First-principles data

Na2CdSnS4 [#82], +3.38% shear strain between [110] and [001] / PBEsol / energy relative to the unstrained cell 1.426 meV/atom / shear stress 0.514 GPa
Sn5SSe3Te [R3m] / r²SCAN / density 5.823 g/cm³ / mean distance to the nearest neighbour 2.894 Å / lattice constant a 4.261 Å / lattice constant c 53.87 Å / mean distance from the Sn site to its 6 nearest neighbours 3.055 Å
Mg4AlGa3As4O4 [#1] / HSE06 / hole mass (harmonic mean over directions) 1.677 m_e / energy of mixing from MgGaAsO and MgAlAsO in the Pca21 structure 0.381 meV/atom
NbS [P-6m2] / r²SCAN / volume 15.6 Å³ per atom [expt.: volume 15.55 Å³/atom (diffraction)]